DFT results

formula  symmetry  case  theory  remark  calculated band gap [eV]  measured
Sc<sub>2</sub>O<sub>3</sub>  Pbca  (100) in-plane biaxial strain of +3.6%  GW (G0W0@r2SCAN)  -  6.1  unstrained Sc2O3 (cubic, Ia-3): band gap 6.0 eV
SnPb<sub>4</sub>STe<sub>4</sub>  I4/mmm  under uniaxial strain of -0.8% in the [001] direction  HSE06  -  0.6  -
AuUCsTe<sub>3</sub>  Cmcm  -  HSE06  doubtful  1.1  -
KLuO2  P63/mmc  at 10 GPa  DSH  -  7.4  -
AlInNa<sub>2</sub>Se<sub>4</sub>  I-4  -  DD-PBE0  -  3.2  -
PoSe<sub>3</sub>  Im-3m  -  HSE06  -  0.0  -
C<sub>26</sub>H<sub>26</sub>Br<sub>2</sub>N<sub>2</sub>Te<sub>3</sub>  P-1  -  HSE06+D3(BJ)  -  1.5  -
FeZr<sub>2</sub>Hf<sub>4</sub>As<sub>2</sub>  Amm2  -  HSE06  -  0.0  -
ScGe<sub>2</sub>  Cmcm  (001) in-plane biaxial strain of -1.6%  HSE06  -  0.0  unstrained ScGe2 (Cmcm): band gap 0 eV (a metal, no gap)
Rb2AgBiF6  Fm-3m  -  HSE06  -  4.1  -
BaSrPt  P4/nmm  -  PBEsol  -  0.0  -
C22H14N2O2S  C2/c  +1.6% biaxial strain in the (100) plane, other dimensions held  rVV10  -  1.6  -
Sn2HfF8  C2/m  +1.5% biaxial strain in the (001) plane  LDA  -  3.9  -
ZrB<sub>12</sub>  Fm-3m  (001) in-plane biaxial strain of +1%  PBEsol  -  0.0  unstrained ZrB12 (Fm-3m): band gap 0 eV (a metal, no gap)
C<sub>2</sub>N<sub>2</sub>  Pbca  (001) in-plane biaxial strain of -2%  HSEsol  -  6.3  -
LiAs<sub>3</sub>O<sub>8</sub>  C2/m  -  r2SCAN  -  2.0  -